(11-20) rhombohedral bismuth surface (No. 166), 4.5 Å film by DFT (PBEsol) → N(E) within ~0.2 eV of E_F 0.354 states/eV per atom
(110) NbCoPb surface (No. 216), 4.2 Å film by DFT (PBE) → workfunction 4.11 eV
(001) Ni3In2Bi2 surface (No. 12), 5.2 Å film by BLYP (remark: doubtful) → N(E) within ~0.2 eV of E_F 0.931 states/eV per atom
MgHfO3 (R-3) by DFT (PBE) → modulus of rigidity (Hill average) 75.30 GPa, Hill Young's modulus E_H 193.5 GPa, elastic stiffness constant C11 289.9 GPa, elastic stiffness constant C12 129.2 GPa, elastic stiffness constant C13 76.00 GPa, elastic stiffness constant C33 228.9 GPa
ordered Ga0.75Al0.25P (No. 38), substitutional Sn on the Ga site (site 2 of 2), 1 in 12 by MACE-MPA-0 (machine-learned potential) → substitution energy 1.11 eV
FePtNi (No. 156) by DFT (PBEsol) → a-axis lattice constant 2.641 Å, cell parameter along the c axis 6.249 Å, density 13.62 g/cm3, mean nearest-neighbour distance 2.511 Å, minimum atomic pair distance r_min 2.447 Å
Cu3TaSe3S (No. 160) by DFT (r2SCAN) → theoretical band gap E_g 1.82 eV
Sc2InGaN4 (No. 123) by DFT (LDA) (remark: doubtful: it includes the strain energy of another functional's geometry) → ΔE_f -1.21 eV/atom
cubic Laves phase yttrium dialuminide, neutral vacancy on the Y sublattice, 24-atom cell by DFT (r2SCAN) → N(E) within ~0.4 eV of E_F 0.423 states/eV per atom
(11-20) NiAs-type manganese antimonide surface, 4.1 Å film by SevenNet-0 (machine-learned potential) → surface energy 0.67 J m⁻²
TiSnS4 (No. 12), nanosheet, 2 layers by optB88-vdW (remark: doubtful) → N(E) within ~0.2 eV of E_F 0.194 states/eV per atom
PtCuSn2 (No. 58) by MACE-MPA-0 (machine-learned potential) → bulk modulus 98 GPa
Y5Sc3In4N12 (I-4m2) by DFT (PBE) (remark: doubtful: it includes the strain energy of another functional's geometry) → ΔE_f -1.09 eV/atom
(100) orthorhombic strontium stannate surface (No. 62), 5.8 Å film by DFT (PBEsol) → theoretical band gap E_g 1.70 eV; vs observed: bulk SrSnO3 (Pnma): band gap = 3.9 eV (powder, 295 K, UV-Vis-NIR reflectance)
AgInOSe (No. 24), substitutional Hg on the In site, 25% Hg by DFT (PBE) → a-axis lattice constant 5.268 Å, lattice parameter b 6.008 Å, cell parameter along the c axis 10.97 Å, mean dopant–neighbour distance over the 2 closest atoms 2.357 Å, per-atom volume change ΔV/V_0 -0.130 %
Hf3MoW2N6 (No. 189) by rSCAN (remark: doubtful: it includes the strain energy of another functional's geometry) → ΔE_f -1.00 eV/atom
AlAs, (110) film, about 14 Å thick, with P for the outermost As by PBEsol+D3(BJ) → VBM depth below vacuum 5.41 eV
Sc2Sb4Se6Te3 (P1), neutral Sc vacancy (next to 6 Se), 30-atom cell by r²SCAN+D3(BJ) → mean outward relaxation of the nearest neighbours around the defect 0.177 Å, maximum host-atom displacement 0.665 Å
Bi7Sb (C2/m), close pair by DFT (PBEsol) (remark: doubtful) → N(E) within ~0.4 eV of E_F 0.219 states/eV per atom
(11-20) In4GaAs4Sb surface (No. 160), 8.6 Å film by DFT (PBE) → VBM depth below vacuum 4.81 eV
Au3AgIn (P3m1), (11-20) surface, 9.2 Å film by DFT (PBE) → N(E) within ~0.2 eV of E_F 0.364 states/eV per atom
strontium diazenide (SrN2) (No. 139), (001) slab, 12.6 Å film by DFT (LDA) → N(E) within ~0.2 eV of E_F 0.494 states/eV per atom
(100) HfTiN surface (No. 31), 4.7 Å film by DFT (PBE) → surface energy 2.35 J m⁻²
(010) GeSi2N4 surface (No. 11), 5.9 Å film by HSE06@PBE → conduction band minimum below the vacuum level 4.01 eV
TiMoS2Se2 (No. 187), neutral antisite S on the Se sublattice, 24-atom cell by PBE+D3(BJ) (remark: doubtful) → N(E) within ~0.4 eV of E_F 0.361 states/eV per atom
GaAl2P2N (No. 44) by DFT (PBEsol) → a-axis lattice constant 3.612 Å, lattice parameter b 3.662 Å, cell parameter along the c axis 15.16 Å, density 3.307 g/cm3, mean nearest-neighbour distance 2.164 Å, minimum atomic pair distance r_min 1.991 Å
ordered BiBr0.5I2.5 (No. 8), nanosheet, 4 layers by hybrid DFT (HSE06) → theoretical band gap E_g 2.79 eV
RhTaO4 (No. 109) by DFT (PBE) → orientationally averaged effective hole mass (harmonic average) 1.407 m0
TaMoS4 (No. 8), nanosheet, 2 layers by PBE+D3(BJ) → mean nearest-neighbour distance 2.423 Å, separation of the outermost nuclei along the surface normal 9.055 Å, mean interlayer d-spacing 5.915 Å
(100) orthorhombic zinc germanium nitride surface, 11.0 Å film by DFT (PBE) → VBM depth below vacuum 5.48 eV
Fe2PBr (No. 99), nanosheet, 3 layers by PBE+D3(BJ) → energy of cleavage 0.56 J m⁻²
MoRe3S4Te4 (R3m), Al substituting for Mo, 1 in 4 by r²SCAN+D3(BJ) (remark: doubtful: it includes the strain energy of another functional's geometry) → substitution energy 1.32 eV